DFT results

According to DFT-PBE, ErFe5Sn in Pnma has a volume per atom of 14.9 Å³ per atom. At the HSE06@PBE level, a sheet of MoSSe (biaxial in-plane strain ε = +1%) (remark: doubtful) shows an EA of 4.23 eV. According to PW91, InYAl2N4 in Pmm2 has a theoretical Eg of 0.50 eV. At the GFN1-xTB (tight binding) level, NiSi in Pmmn (at 4 GPa) (remark: doubtful: it relaxed to a cell whose proportions differ from the given one's by over 8%) shows a lowest zone-center optical phonon frequency (negative if imaginary) of 42.41 1/cm. According to revPBE, CaHfH6 in R-3m has a DOS near EF (about ±0.2 eV) of 0.055 states/eV per atom. According to DFT-HSE06, a sheet of GdLaBr6 has an ionisation energy of 8.51 eV. Experimentally, Ni (fcc, Fm-3m) has an ordered moment of 0.6 μB (for Ni, 0 K, neutron diffraction). According to DFT-PBE, Ni in I4/mmm has a maximum local spin moment of 0.132 μ_B. According to rVV10, ScGe2SbS5 in P3m1 has a volume per atom of 22.2 Å³ per atom. According to PBE+D3(BJ), BaCaAl8 in Cmmm (remark: doubtful: it includes the strain energy of another functional's geometry) has a ΔEf of -0.18 eV atom⁻¹. At the WC level, HfZrVN3 in P-3m1 (P-3m1-ordered, unlike-pair fraction 0%) (remark: doubtful: it includes the strain energy of another functional's geometry) shows an energy per atom referenced to the P3m1 atomic arrangement of 2.460 meV per atom. According to MACE-MPA-0 (machine-learned potential), NiCoPd in I4mm has a lowest zone-center optical phonon frequency (negative if imaginary) of 127.8 1/cm. At the DFT-PBEsol level, ZnHfSi2O7 in C2 shows an electron effective mass m* of 0.49 m₀. At the revPBE level, Cs2VPbI6 in Fm-3m shows a theoretical Eg of 0.66 eV. According to DFT-PBEsol, HfMoN2 in P-6m2 (remark: doubtful: it includes the strain energy of another functional's geometry) has a ΔEf of -1.23 eV atom⁻¹. As measured, Sb2SeTe2 (R-3m) has a volume of 30.32 Å³/atom (302 K, diffraction). According to r2SCAN+D3(BJ), Sb2SeTe2 in R3m has a volume per atom of 30.6 Å³ per atom. Experimentally, unstrained MoN (P63mc) has a = 5.737, c = 5.619 Å (diffraction). Experimentally, unstrained MoN (hexagonal) has a density of 9.18 g/cm³ (theoretical density). At the DFT-PBE level, δ3-MoN (ε_biax = -0.5% in the (0001) plane) shows a unit-cell edge length a of 5.716 Å, a c-axis lattice parameter of 5.689 Å, a calculated density of 9.073 g/cm^3, an average nearest-neighbor distance of 2.148 Å, a shortest Mo nearest-neighbour distance of 2.133 Å and a distance from molybdenum to the furthest atom in its first coordination sphere of 2.224 Å. At the DFT-PBEsol level, AlNb2Mo3Co7 in R3m shows a volume per atom of 12.5 Å³ per atom. At the PET-OMAD-S+D3(BJ) (machine-learned potential) level, BaSrZr2O6 in Fm-3m (-2.4% equibiaxial strain in (001), other strain components zero) shows an energy relative to the unstrained structure of 22.66 meV per atom and a mean in-plane normal stress in the tension-positive convention of -11.45 GPa. According to GLLB-SC, Mg4TeSe3 in P-43m has a theoretical minimum vertical band gap of 4.269 eV. According to DFT-PBEsol, LaZnFeO4 in R3m has a magnetic moment per atom of 0.57 μ_B/atom. According to DFT-PBEsol, Lu2ScAlO6 in R-3 has a ΔEf of -3.44 eV atom⁻¹. At the DFT-PBE level, Ba3VP3 in P21/c shows a ΔEf of -0.91 eV atom⁻¹. According to AM05, Re5As4 in I4/m has a ΔEf of 0.17 eV atom⁻¹. At the revTPSS level, KNiP3O9 in R3 (remark: doubtful: it includes the strain energy of another functional's geometry) shows a ΔEf of -2.00 eV atom⁻¹.